We ran PET-OMat-S (machine-learned potential) on HfTaSi2 [P4/mmm] and found that its compression modulus is 136 GPa.
When Ti2NbAlC2 [P3m1, no. 156] is calculated with r2SCAN, the D(E) averaged from about 0.4 eV below to about 0.4 eV above EF is 0.311 states/eV per atom.
We ran AM05 on GeSi2O6 [C2] (+1.5% biaxial strain in the (100) plane, other dimensions held) and found that its effective mass of electrons is 0.56 m_e.
When Ti2TaVO8 [Pmm2, no. 25] is calculated with rSCAN, the computed Eg is 0.00 eV.
When CoPdGe2 [P2_1, no. 4] is calculated with PET-OMat-S (machine-learned potential), the lowest zone-center optical phonon frequency (negative if imaginary) is 75.24 cm⁻¹.
We ran r2SCAN on Ta2NbMoP4 [Pmm2, no. 25] and found that its heat of formation is -0.94 eV/atom.
When La2RuAlO6 [R-3] (-1% uniaxial strain along [0001]) is calculated with PBE, the computed Eg is 0.00 eV.
We ran r2SCAN on Ag2BiGaO4 [P-3m1] and found that its cell volume per atom is 14.8 Å^3/atom.
We ran PET-OMAD-S (machine-learned potential) on Ta2W2Ge3Si5 [Pm, no. 6] (uniaxial strain ∥ [001]: +1.2%) and found that its cell volume per atom is 14.5 Å^3/atom.
When PdSnSb2 [R3m] is calculated with LDA, the cell volume per atom is 29.2 Å^3/atom.
When Zr3Mo2CrN6 [P3m1] is calculated with HSE06 (remark: not the ground state), the net spin moment is 0.19 μ_B/atom.
When WO2 [P6_3/mmc, no. 194] is calculated with LDA, the orientationally averaged effective hole mass (harmonic average) is 0.425 m_e.
When PbNi2O3 [Cmmm, no. 65] (at a pressure of 4 GPa) is calculated with PBEsol (remark: doubtful), the cell volume per atom is 12.7 Å^3/atom.
We ran r2SCAN on Al2SiGeO7 [Cm, no. 8] (remark: doubtful) and found that its orientationally averaged effective hole mass (harmonic average) is 1.894 m_e.
When Rh2P [Pnma, no. 62] is calculated with PBE (remark: doubtful), the D(E) averaged from about 0.4 eV below to about 0.4 eV above EF is 0.640 states/eV per atom.
We ran EAM (force field) on FeAu7 [I4/mmm, no. 139] (uniaxial strain ∥ [110]: -1%) and found that its cell volume per atom is 16.2 Å^3/atom.
When ZrTiVN [P-6m2] is calculated with PBEsol, the cell volume per atom is 13.9 Å^3/atom.
We ran PBE on LaCrO3 [Pnma] (spins ferromagnetic) and found that its lattice parameter a is 5.558 angstrom, its length of lattice vector b is 7.829 angstrom, its c-axis lattice parameter is 5.535 angstrom, its density is 6.589 g/cc and its mean distance to the closest neighbouring atom is 2.084 angstrom. Experiment gives LaCrO3 (Pnma) a = 5.481, b = 7.761, c = 5.518 Å (on the paper's own axes). Experiment gives LaCrO3 (perovskite, Pnma) a density of 6.74 g/cm³.
We ran PBEsol on LaBi2FeO6 [R3, no. 146] (at a pressure of 5 GPa) and found that its net spin moment is 0.50 μ_B/atom.
We ran PBEsol on Ge5C [I-4m2, no. 119] and found that its density is 5.489 g/cc, its mean distance to the closest neighbouring atom is 2.270 angstrom, its lattice parameter a is 3.748 angstrom, its c-axis lattice parameter is 16.16 angstrom and its average distance from the C site to its 4 nearest neighbors is 2.146 angstrom.
We ran PBE on FeCoO3 [R-3, no. 148] and found that its cell volume per atom is 9.4 Å^3/atom.
We ran PBE on Hf2SnSiO8 [I-4m2, no. 119] ((001)-plane biaxial strain: +3%, cell clamped out of plane) and found that its effective mass of electrons is 0.53 m_e.
When ordered Hf0.5Zr0.5N [P4/mmm, no. 123] (under biaxial strain of -2% in the (001) plane) is calculated with LDA, the cell volume per atom is 10.9 Å^3/atom.
When Ga4P2AsSb [Pmm2, no. 25] is calculated with PBE, the compression modulus is 63 GPa.